DFT results

SevenNet-l3i5 (machine-learned potential) predicts that Pb2TiSnO6 in P4/mmm, tetragonal has a bulk modulus K of 156 GPa.

DFT-PBEsol predicts that NbVO5 in Cm (at 8 GPa) has a calculated direct band gap of 1.943 eV.

optB88-vdW predicts that Mg2ZnO3 in I4/mmm, tetragonal (+0.8% (001) biaxial strain) has a directional harmonic mean hole mass ⟨1/mh*⟩⁻¹ of 0.940 m_0, an energy difference ΔE with respect to the unstrained lattice of 1.145 meV per atom and an average in-plane normal stress (+ tensile, − compressive) of 2.341 GPa.

DFT (LDA) predicts that ordered Sc0.5Ga0.5N in P4/mmm, tetragonal has a volume of 10.3 Å3/atom.

rigid-ion Morse (force field) predicts that Ca3ZnO4 in R-3m, rhombohedral (remark: without LO-TO splitting) has an ω_max(Γ) of 635 cm-1.

In the lab, BN (hexagonal (h-BN), P63/mmc) shows a smallest direct gap of 6.45 eV (film, doped, 300 K, photocurrent excitation spectroscopy). GW (G₀W₀@PBE) gives h-BN in P63/mmc a calculated direct band gap of 5.123 eV.

DFT-PBEsol gives K2BiCPO7 in P21/m, monoclinic (ε_[100] = +4.5%, uniaxial) an energy difference ΔE with respect to the unstrained lattice of 3.008 meV per atom and an applied uniaxial stress (σ > 0 for tension) of 1.497 GPa.

Measurements on Pb7Bi4Se13 (C2/m) find a volume of 28.43 Å³/atom (100 K, diffraction). PET-OMAD-S (machine-learned potential) predicts that Pb7Bi4Se13 in C2/m has a volume of 28.6 Å3/atom.

DFT-PBE gives ordered Ga0.8Al0.2As0.8Sb0.2 in Imm2, orthorhombic (ε_[001] = -2.4%, uniaxial) a longest Sb bond length in the first coordination shell of 2.621 Å and an average Poisson strain of 0.757 %.

PET-MAD-S 1.6+D3(BJ) (machine-learned potential) predicts that Al6PAs3Sb2 in Pmm2, orthorhombic has a min. optical phonon freq. at Γ (imag. as negative) of 53.83 cm-1.

LAK predicts that Ge2SiC in P3m1, trigonal (at 8 GPa) has a volume of 17.2 Å3/atom.

DFT-PBEsol gives Ru7Co in P4/mmm, tetragonal an E_form of 0.13 eV atom⁻¹.